## Hf$_2$CN (space group #166)
PBE results
density of states within about 0.4 eV of the Fermi level: 0.217 states/eV per atom

## GeSiCSn (space group #160), neutral point defect Ge$_\text{i}$, 28 atoms per supercell
WC results
density of states within about 0.4 eV of the Fermi level: 0.120 states/eV per atom

## pyrite-type SiP2 (space group Pa-3), B substituting for P, 1 in 16
LDA results
density of states within about 0.4 eV of the Fermi level: 0.214 states/eV per atom

## TiMoRh$_3$Co$_3$ (space group #99), point defect Ru$_\text{Co}$ (next to 4 Co, 4 Mo and 4 Rh), on 1 of 12 sublattice sites
PBE results
density of states within about 0.4 eV of the Fermi level: 0.876 states/eV per atom

## Si4Ge3C (space group P-43m), neutral C interstitial, 32-atom cell
PBEsol results
density of states within about 0.4 eV of the Fermi level: 0.208 states/eV per atom

## Ti2ZrMoHfN5 (space group Cm)
r2SCAN results
density of states within about 0.4 eV of the Fermi level: 0.376 states/eV per atom

## KSnO$_3$ (space group #99)
PBE results
remark: doubtful
density of states within about 0.4 eV of the Fermi level: 0.751 states/eV per atom

## Cu3Se2 (space group Cm), neutral Cu vacancy (7-fold site), 30-atom cell
PBE results
remark: doubtful
density of states within about 0.4 eV of the Fermi level: 0.628 states/eV per atom

## ZrNbCN (space group #123), neutral point defect Vac$_\text{C}$, 32 atoms per supercell
PBE results
density of states within about 0.4 eV of the Fermi level: 0.393 states/eV per atom

## ordered Zr$_{0.25}$Ti$_{0.75}$Si (space group #6), neutral point defect Zr$_\text{Ti}$ (site 2 of 3), 32 atoms per supercell
PBE results
density of states within about 0.4 eV of the Fermi level: 0.371 states/eV per atom

## Ti$_2$HfCN$_2$ (space group #139), neutral point defect Hf$_\text{Ti}$, 30 atoms per supercell
PBE results
density of states within about 0.4 eV of the Fermi level: 0.341 states/eV per atom

## Co$_3$NiSi$_8$ (space group #139)
PBEsol results
density of states within about 0.4 eV of the Fermi level: 0.259 states/eV per atom

## LaY (space group #160)
LDA results
density of states within about 0.4 eV of the Fermi level: 1.465 states/eV per atom

## D022 TaAl$_3$, neutral point defect Vac$_\text{Ta}$, 36 atoms per supercell
PBE results
density of states within about 0.4 eV of the Fermi level: 0.237 states/eV per atom

## In4P3As (space group R-3m), neutral O interstitial, 32-atom cell
PBEsol results
density of states within about 0.4 eV of the Fermi level: 0.372 states/eV per atom

## WTe$_2$, point defect Nb$_\text{W}$ in a sheet, doped with 25% niobium
r²SCAN+rVV10 results
density of states within about 0.4 eV of the Fermi level: 0.256 states/eV per atom

## Pt$_3$Zn$_3$Sn$_2$ (space group #25), point defect Al$_\text{Zn}$ (site 1 of 2), doped with 16.7% aluminum
PBEsol results
density of states within about 0.4 eV of the Fermi level: 0.284 states/eV per atom

## CuPd3 (space group Pm-3m)
PBE results
density of states within about 0.4 eV of the Fermi level: 0.972 states/eV per atom
shear modulus (Hill average): 50.31 GPa
Young's modulus (Hill average): 136.7 GPa
highest zone-centre vibration of the computed cell: 218.8 cm⁻¹
Drude plasma energy (mean over directions): 6.535 eV
resistivity times mean free path, ρλ (mean over directions): 6.189 10⁻¹⁶ Ω m²

## CsGaRe$_2$O$_6$ (space group #123)
PBEsol results
remark: doubtful
density of states within about 0.4 eV of the Fermi level: 0.502 states/eV per atom

## Ir$_2$PtNiSi$_4$ (space group #6)
r2SCAN results
density of states within about 0.4 eV of the Fermi level: 0.218 states/eV per atom

## MoP (space group #156)
r²SCAN+rVV10 results
density of states within about 0.4 eV of the Fermi level: 0.369 states/eV per atom

## antiperovskite Ni$_3$CdC (space group #221), point defect Al$_\text{Cd}$, on 1 of 8 sublattice sites
PBEsol results
remark: doubtful
density of states within about 0.4 eV of the Fermi level: 0.602 states/eV per atom

## δ-HfN
LDA results
density of states within about 0.4 eV of the Fermi level: 0.289 states/eV per atom
shear modulus (Hill average): 181.9 GPa
Young's modulus (Hill average): 456.5 GPa
elastic constant C11: 709.3 GPa
elastic constant C12: 111.0 GPa
elastic constant C44: 128.8 GPa
experiment: shear modulus 174 GPa (rock salt), Young's modulus 530 GPa (fcc), C11 679 GPa (rock salt), C12 119 GPa (295 K, neutron scattering), C44 150 GPa (rock salt)

## PbSnSe$_2$Te (space group #160), neutral point defect Vac$_\text{Pb}$, 35 atoms per supercell
rVV10 results
density of states within about 0.4 eV of the Fermi level: 0.509 states/eV per atom